{"compound": "AlN", "system": "-2% [0001] uniaxial strain", "method": "PET-OMat-S (machine-learned potential)", "mean atomic volume [Å3/atom]": 10.5, "experiment": "unstrained AlN (P63mc): volume = 10.43 Å³/atom (diffraction)"}
{"compound": "SnReSe4", "space_group": "P2/m, no. 10", "method": "LDA", "remark": "doubtful", "mean atomic volume [Å3/atom]": 22.1}
{"compound": "ordered In0.5Ga0.5N", "space_group": "P-4m2, no. 115", "method": "LDA", "mean atomic volume [Å3/atom]": 13.1}
{"compound": "LaNi2Ge2", "space_group": "I4/mmm", "method": "PBEsol", "mean atomic volume [Å3/atom]": 16.9}